Computed values

At the MACE-MPA-0 (machine-learned potential) level, tetragonal Mg1 Nb2 O6 in P$\bar{4}$2$_{1}$m, tetragonal shows an average volume per atom of 12.1 Å³ per atom. Measurements on Mg1 Nb2 O6 (Pbcn) find a volume of 11.31 Å³/atom (diffraction).
At the PBEsol level, Na2MnF6 in Fm-3m shows a largest atomic spin magnetic moment of 2.690 μ_B.
At the PBE level, trigonal Ge1 Si1 in P3m1, trigonal (biaxially strained by +1.6% in the (0001) plane) shows a wavenumber of the lowest-lying optical phonon at the Brillouin zone centre (negative if imaginary) of 55.29 cm-1.
At the PBE level, tetragonal B4 Mn1 Mo5 Ru10 in P4/m, tetragonal shows a largest atomic spin magnetic moment of 3.230 μ_B.
According to SevenNet-0 (machine-learned potential), SrMg2CO in P3m1 (remark: without LO-TO splitting) has a highest-frequency Γ mode without LO–TO splitting of 530 cm-1.
At the PBE+D4 level, In5Te3S2 in I4/mmm (-4.5% uniaxial strain along [100]) shows an average DOS within approximately ±0.2 eV of the Fermi level of 0.385 states/eV per atom.
At the rev-vdW-DF2 level, trigonal Mo1 Nb1 S3 Se1 in P3m1, trigonal shows an E$_{f}$ of -1.03 eV/atom.
At the TPSS level, orthorhombic Ge2 Ir1 Pt1 in Pmc2$_{1}$, orthorhombic shows an average DOS within approximately ±0.2 eV of the Fermi level of 0.161 states/eV per atom.
According to SevenNet-l3i5 (machine-learned potential), cubic Co3 Fe1 in Pm$\bar{3}$m, cubic has a longitudinal acoustic velocity (polycrystalline average) of 6.008 km/s, an isotropic aggregate V$_{S}$ of 2.934 km/s and a Debye temperature from elastic constants of 439.0 K.
At the PET-OMat-S (machine-learned potential) level, trigonal Ca1 Mn2 S3 in P$\bar{3}$m1, trigonal shows an elastic constant C$_{44}$ of 36.87 GPa, a VRH Poisson's ratio of 0.259, a longitudinal acoustic velocity (polycrystalline average) of 5.705 km/s, an isotropic aggregate V$_{S}$ of 3.253 km/s and a Debye temperature from elastic constants of 401.1 K.
According to r2SCAN, trigonal Hf2 O6 Zr1 in P$\bar{3}$m1, trigonal (under 5 GPa) has a relative volume change of -1.761 %.
At the PW91 level, trigonal Si5 Sn1 in P3m1, trigonal (remark: doubtful: the gap is so narrow that the bands may be crossed or inverted) shows a calculated VBM–CBM gap of 0.12 eV.